DFT-PBEsol gives GeSi2O6 [C2] (-1.2% uniaxial strain along [001]) a lattice constant a of 8.699 Å, a lattice constant b of 4.939 Å, a lattice constant c of 5.446 Å, a density of 3.191 g/cm³, a mean distance to the nearest neighbour of 1.638 Å and a mean transverse strain of 0.268 %.
HSE06@PBE gives α-Ga2O3 a calculated smallest direct gap of 4.639 eV. Experimentally, it has a smallest direct gap of 5.3 eV (α (corundum)).
revPBE+D3(BJ) gives Cu2 O2 Sr1 [No. 141] ((001) plane strained biaxially by +0.8%) a calculated smallest direct gap of 1.818 eV. In the lab, unstrained Cu2 O2 Sr1 (I41/amd) shows a band gap of 3.3 eV.
PBEsol+D3(BJ) gives As3 In7 P4 [No. 8] a calculated smallest direct gap of 0.375 eV.
PBE+D3 predicts that Cd5 S4 Se1 [No. 160] ((10-10) plane strained biaxially by -1.6%) has a mean electron mass of 0.11 m_e.
DFT-PBE predicts that Ti3Mo3C2N4 [P3m1] has an energy of formation of -0.81 eV/atom.
GW (G₀W₀@PBE) gives Al1 In1 N2 [No. 156] a calculated smallest direct gap of 1.705 eV. Experiment gives Al0.5In0.5N (alloy, wurtzite, P63mc) an optical gap of 2.56 eV (film, sputtered on sapphire, degenerate n-type 10^20-10^21 cm-3, Burstein-Moss shifted).
DFT (LDA) gives Al1 P1 S4 [No. 23] (remark: doubtful: it relaxed to a cell whose proportions differ from the given one's by over 8%) a volume of 22.6 Å³/atom. Experiment gives Al1 P1 S4 (P222) a volume of 23.99 Å³/atom (diffraction).
PET-OMat-S (machine-learned potential) gives In2 N1 P1 [No. 156] a volume of 21.0 Å³/atom.
DFT-r2SCAN gives Au2Cu2In3Sn [Pmm2] an energy of formation of -0.09 eV/atom.
MEAM (force field) predicts that MnFeNi [P3m1] (remark: without LO-TO splitting) has a top optical phonon of 232 cm-1.
DFT-PBEsol predicts that Ga2 In1 P3 [No. 8] (uniaxial strain ∥ [100]: +1.5%) has a hole mass (harmonic mean over directions) of 0.227 m_e, an energy relative to the unstrained cell of 1.623 meV/atom and a uniaxial stress, positive in tension of 1.668 GPa.
MACE-MPA-0+D3(BJ) (machine-learned potential) predicts that O6 Si2 Sn1 [No. 21] has an energy of formation of -2.47 eV/atom.
SevenNet-l3i5+D3(BJ) (machine-learned potential) predicts that rhombohedral perovskite LaAlO3 has a volume of 10.9 Å³/atom. In the lab, it shows a volume of 11.05 Å³/atom (diffraction).
DFT-r2SCAN predicts that Ge4 Ni1 Pd3 [No. 6] (under 7.5 GPa pressure) has a density of states within about 0.2 eV of the Fermi level of 0.242 states/eV per atom.
DFT-PBE predicts that LiAsF6 [R-3] (remark: doubtful) has a volume of 12.8 Å³/atom.